- NaCl, (110) face, 14.1 Å film: PBE+rVV10L VBM depth below vacuum 6.3 eV [experiment: NaCl (Fm-3m): ionisation energy 8.54 eV (photoelectric threshold)]
- Ni3Fe (Pmmn), (100) face, 8.0 Å film: r2SCAN WF 5.0 eV
- MgSiN2, (110) film, about 10 Å thick (on the ordered crystal's own axes), with Hg for the outermost Mg: LDA electron affinity (EA) 3.3 eV
- PtPdCo2 (Pmmm), (110) face, 6.5 Å film: WC WF 5.1 eV
- Cd3Se2Te (P3m1), (11-20) face, 6.7 Å film: PBE mean nearest-neighbour distance 2.669 Å, film thickness measured between the outermost atomic centers 5.139 Å, closest atom–atom distance 2.617 Å
- zinc blende CdSe (F-43m), (110) face, 11.0 Å film: r2SCAN VBM depth below vacuum 6.0 eV [experiment: CdSe (wurtzite, P63mc): ionisation energy 6.62 eV ((110) face, photothreshold)]
- IrTe2 (Pa-3), (001) face, 9.8 Å film: PBE DOS near EF (about ±0.2 eV) 0.535 states/eV per atom
- BiSbTe3, neutral Sb vacancy in a sheet, 20-atom cell: LDA (remark: doubtful: the cell, or its vacuum, may be too small for this result) WF 5.3 eV
- CuAl2SiN4 (P-6m2): PBE calculated electronic band gap 0.0 eV
- BaPI (Cc), (010) face, 10.2 Å film: revPBE+D3(BJ) (remark: doubtful: the cells may differ in a second way, such as a distortion that only some of them made, so their differences needn't come from the stated change) WF 4.1 eV
- Mo3SeS5 (Cm): PBE+D3(BJ) E_form -1.0 eV/atom
- InTe (P-6m2): r2SCAN+D3(BJ) reciprocal of the direction-averaged inverse hole effective mass 0.182 m0 [experiment: InTe (tetragonal, I4/mcm): hole mass 0.26 m_e]
- α-MgH2 (P42/mnm), (001) surface, 15.0 Å film: rev-vdW-DF2 electron affinity (EA) 2.2 eV
- AlGaPAs (Pmc21): vdW-DF E_form -0.5 eV/atom
- ScCuS2 (P3m1), (11-20) face, 5.6 Å film: HSE06 calculated electronic band gap 2.0 eV [experiment: bulk ScCuS2 (P3m1): band gap 2.05 eV (powder, diffuse reflection spectroscopy)]
- cubic SrF2 (Fm-3m), (311) face, 13.9 Å film: HSE06 (remark: doubtful: the cell's symmetry or starting geometry may have kept it from a lower structure) VBM depth below vacuum 8.3 eV [experiment: SrF2 (Fm-3m): ionisation energy 10.96 eV (printed as work function, Fermi energy plus half the gap)]
- ScGaO3 (R3c): PBEsol mean atomic volume 11 Å3/atom
- In2Ga2S3Se (Pm): GW (G₀W₀@PBE) calculated electronic band gap 1.8 eV
- Nb2MoN3 (Cmcm), (100) surface, 8.8 Å film: r2SCAN+D3(BJ)-ATM DOS near EF (about ±0.2 eV) 0.600 states/eV per atom
- Sb2S3 (R-3m), neutral S-site vacancy (6-fold site), 35-atom cell, S-rich: PBE+D3(BJ) defect formation enthalpy ΔHf 1.9 eV
- V3C2F (P-4m2): LDA DOS near EF (about ±0.4 eV) 0.989 states/eV per atom, spin polarization around the Fermi energy 7.14 %, largest local magnetic moment (spin contribution) 0.466 μB
- YSc2InN4 (I-4m2): PBEsol calculated widest band gap in the vicinity of the Fermi level 0.682 eV, calculated E_gap (HOMO-LUMO) 0.682 eV
- LaSi2NbO8 (I-4m2), (100) surface, 6.9 Å film: HSE06@PBE calculated electronic band gap 4.5 eV
- pyrite-type PtBi2 (Pa-3): r2SCAN E_form -0.3 eV/atom